Simulation summary

r2SCAN meta-GGA run on chalcostibite CuSbS2 in #62 finished: volume = 21.0 Å³ per atom [experiment: volume 20.69 Å³/atom (diffraction)]
GGA-PBEsol run on AgCu2SbTe4 in #121, -1.5% equibiaxial strain in (110) (remark: without LO-TO splitting) finished: top optical phonon = 193 cm⁻¹
GGA-PBEsol run on NaZnAsO4 in #82, +2% uniaxial deformation along [100], cell otherwise fixed finished: lowest optical phonon at the zone centre (negative if imaginary) = 103.6 cm⁻¹, mean electronic relative permittivity = 2.936, long-wavelength refractive index (mean over directions) = 1.713
TPSS run on CsRbLi4F6 in #65 (remark: doubtful: it includes the strain energy of another functional's geometry) finished: energy of formation = -2.80 eV per atom